[PET-OMat-S (machine-learned potential)] ordered EuMg₀.₅Zn₀.₅Al₃ in C222, orthorhombic: G_Hill = 35.63 GPa, isotropic Young's modulus in the Voigt–Reuss–Hill (VRH) scheme = 87.40 GPa, highest zone-center phonon frequency of the computed cell = 377.5 cm^-1, E_mix (ref. EuMgAl₃ and EuZnAl₃, both I4̄m2) = 0.647 meV per atom, ν (Hill average) = 0.226, longitudinal wave velocity of the polycrystalline aggregate = 4.865 km/s
[rev-vdW-DF2] TiRuO₃ in R3̄, rhombohedral: computed HOMO-LUMO gap = 0.151 eV
[DFT-r2SCAN] ScNbGe in I4/mmm, neutral Ge-on-Sc antisite, 30-atom cell: average outward breathing displacement of the defect's nearest neighbours = 0.079 Å, greatest distance moved by any host atom = 0.149 Å
[DFT-r2SCAN] RbTl₃Ta₂S₂Br₁₀ in Pmm2, orthorhombic (remark: doubtful: the cell and its end members may not have kept one structure): E_mix (ref. Tl₂TaSBr₅ and Rb₂TaSBr₅, both I4mm) = 0.709 meV per atom
[HISS] LiCl₂ in P1̄, triclinic, (100) facet, 14.0 Å film: valence band maximum below the vacuum level = 8.69 eV
[PET-MAD-S 1.6 (machine-learned potential)] Ca₅Bi₃ in P6₃/mcm, hexagonal, Ge_{Bi} center, 1 in 12: substitutional energy = 0.59 eV
[r²SCAN+D4] ordered In₀.₂₅Ga₀.₂₅Al₀.₅N in C2/m, monoclinic: volume per atom = 9.6 Å^3/atom
[BEEF-vdW] double perovskite Sr2AlTaO6 in Fm-3m, Hg substituting for Al, 1 in 4 (remark: doubtful): total spin magnetic moment of the cell = 0.999 μ_B, largest on-site spin moment = 0.239 μ_B
[r²SCAN+rVV10] Fe2P2O7 in P21/c, (010) surface, 9.8 Å film: computed band-gap energy = 0.86 eV
[DFT-r2SCAN] Sc2CdSe4 in I41/amd, Ti substituting for Sc, 1 in 8 (remark: doubtful): total spin magnetic moment of the cell = 1 μ_B
[r²SCAN+D3(BJ)] ScCl₃ in R3̄, rhombohedral: volume per atom = 25.5 Å^3/atom; vs measured: volume = 26.11 Å³/atom (293 K, diffraction)
[DFT-r2SCAN] Sr₄Ag in Fdd2, orthorhombic, (110) facet, 10.4 Å film: avg. NN distance rNN = 3.124 Å, extent of the slab's atomic coordinates along the surface normal = 9.320 Å, minimum distance between any two atoms = 3.056 Å